DFT results

Compound	Space group	System	Method	Remark	Result	measured
Hf4W	I4/m	-	DFT-PBEsol	-	formation energy 0.06 eV/atom	-
fcc Pt	-	(111)-plane biaxial strain: +1.5%	r2SCAN+SOC	-	volume 15.5 Å³/atom	unstrained Pt (Fm-3m): volume 15.09 Å³/atom (diffraction)
t-LaVO4	-	-	DFT (LDA)	-	formation energy -3.34 eV/atom	-
ordered Sr0.5Ca0.5TiN2	P4mm	-	SevenNet-l3i5 (machine-learned potential)	-	lowest optical phonon at the zone centre (negative if imaginary) 104.6 cm⁻¹	-
AcCuOTe	P4/nmm	-	DFT-PBEsol	without LO-TO splitting	highest zone-center phonon frequency 396 cm-1	-
TiNbCuAl5	P4/mmm	-	BEEF-vdW	-	formation energy -0.27 eV/atom	-
RbK2WS4	I-42m	-	PET-MAD-S 1.6 (machine-learned potential)	-	formation energy -1.16 eV/atom	-
ordered MgSe0.125Te0.875	P3m1	-	DFT-HSE06	without LO-TO splitting	highest zone-center phonon frequency 309 cm-1	-